Calculated properties

Formula	Symmetry	System	Theory	Remark	Formation energy [eV atom⁻¹]	measured
trigonal FePb2C6P6	P-3	-	LDA	doubtful: it includes the strain energy of another functional's geometry	1.15	-
rhombohedral Ru3PtGa4	R-3m	-	r²SCAN	-	-0.47	-
Ni8Li	I4/mmm	-	r²SCAN+rVV10	-	0.05	-
YPd4Cu2Al	R-3m	-	PBEsol	-	-0.59	-
Co5Cu2Al7	Cmmm	-	BEEF-vdW	doubtful: it includes the strain energy of another functional's geometry	-0.46	-
Sc2RhCoGa4	Amm2	-	LDA	doubtful: it includes the strain energy of another functional's geometry	-0.69	-
cubic AgTi7	Fm-3m	-	PET-OMAD-S (machine-learned potential)	-	0.07	-
Ga2Al2Te5Se	P1	-	vdW-DF3-opt1	doubtful: it includes the strain energy of another functional's geometry	-0.40	-
monoclinic BaPbAs	P2_1/m	-	LDA	doubtful: it includes the strain energy of another functional's geometry	-0.62	-
trigonal W2TiSiC4	P3m1	-	RPA@r²SCAN	-	0.24	-
rhombohedral BaOsF6	R-3m	-	PBEsol	-	-2.52	-
MgYAu2	P63/mmc	-	PET-OMAD-S (machine-learned potential)	-	-0.80	-
CaZrO3	Cmcm	-	r²SCAN	-	-3.61	CaZrO3 (Pnma): formation enthalpy = -3.682 eV/atom (powder, 298.15 K, hydrofluoric acid solution calorimetry)
orthorhombic YPd	Pnma	-	PBEsol	-	-0.90	YPd (phase not stated): formation enthalpy = -190 kJ/mol (298 K, high temperature calorimetry)
Y4Ag3Zn	P4/mmm	-	LDA	doubtful: it includes the strain energy of another functional's geometry	-0.32	-
Al4CN2S	I-42m	-	RPA@r²SCAN	-	-1.08	-
trigonal ZrVN2	P3m1	-	PET-OMat-S (machine-learned potential)	-	-1.36	-
LaAuCdAs2	P3m1	-	PBEsol	-	-0.69	-
orthorhombic La4Ag5Au	Amm2	-	HSE06	-	-0.36	-
ScInPbCl6	P312	-	HSE06	-	-1.63	-
tetragonal SnTe3	P4/nmm	initial structure: P4/nmm	HSE06	doubtful: it includes the strain energy of another functional's geometry	-0.04	-
RuNi3Al4	P4/mmm	-	TM	-	-0.66	-
monoclinic Pb2CdZnSe4	Pm	-	HSE06	-	-0.61	-
tetragonal CeNi2P2	I4/mmm	-	PBEsol	-	-1.08	-